We ran r2SCAN on a (11-20) slab of LaYBi2 (R-3m) (film 11.3 angstroms in thickness) and found that its work function is 3.68 eV.
We ran r2SCAN+SOC on a (11-20) slab of rubidium hexafluorobismuthate (R-3) (film 7.8 angstroms in thickness) and found that its surface energy is 0.12 J/m².
When a S_P center in BaV2P2 (I4/mmm) (site fraction 1/10) is calculated with r2SCAN, the lattice constant a is 3.795 Å, the lattice constant c is 13.62 Å, the mean distance from the doped site to its 4 nearest neighbours is 2.388 Å and the change in volume per atom is -0.673 %.
When Re substituting for Cr in L12 CrPt3 (Pm-3m) (1 in 8) is calculated with PBEsol+DMFT, the largest lasting moment of a d shell in the paramagnet is 3.712 μB and the largest instantaneous moment of a d shell is 3.913 μB.
We ran PBEsol on TiNb3Al12 (Im-3m) and found that its formation energy is -0.29 eV per atom.
We ran PET-MAD-S 1.6 (machine-learned potential) on a (100) slab of lithium monoarsenide (P21/c) (film 10.2 angstroms in thickness) and found that its surface energy is 0.23 J/m².
We ran PET-OMat-S (machine-learned potential) on a (100) slab of CoNiSi4 (Pmmn) (film 3.8 angstroms in thickness) and found that its surface energy is 1.45 J/m².
When a (100) slab of lanthanum monogermanide (Cmcm) (film 11.3 angstroms in thickness) is calculated with HISS (remark: doubtful: it includes the strain energy of another functional's geometry), the surface energy is 1.36 J/m².
We ran r2SCAN+D3(BJ) on Hf substituting for La in CsRbLa2O4 (P-6m2) (1 in 8) (remark: doubtful: it includes the strain energy of another functional's geometry) and found that its substitution energy is 1.28 eV.
When a Zn_Ag center (next to 12 Ag) in Ag3Cu2 (P4/mmm) (site fraction 1/24) is calculated with PBEsol, the density of states within about 0.4 eV of the Fermi level is 0.280 states/eV per atom.
We ran BLYP on an Au_i× center in SrAu2AgZn2 (P-3m1) (periodic cell with 36 atoms) and found that its density of states within about 0.4 eV of the Fermi level is 0.378 states/eV per atom.
When CsCl-type OsAl is calculated with PBEsol, the formation energy is -0.38 eV per atom. Experimentally, OsAl (Pm-3m) has a formation enthalpy of -77 kJ/mol (powder, direct synthesis calorimetry).
We ran r2SCAN on Rh4Ni3Ge (I4/mmm) (remark: doubtful) and found that its formation energy is -0.10 eV per atom.
We ran r2SCAN+SOC on Au4Ag3In2 (C2/m) and found that its volume is 18.1 Å³ per atom.
When Y3RuO7 (C2221) is calculated with r2SCAN (remark: not the ground state), the lattice constant a is 7.410 Å, the lattice constant b is 10.41 Å and the lattice constant c is 7.364 Å.
We ran r2SCAN on a (110) film of Ti2VSn (about 12 Å thick (on the ordered crystal's own axes), with Pb for the outermost Sn) (remark: doubtful: the cells may be in different spin or electronic states, so their differences needn't come from the stated change) and found that its work function is 4.19 eV.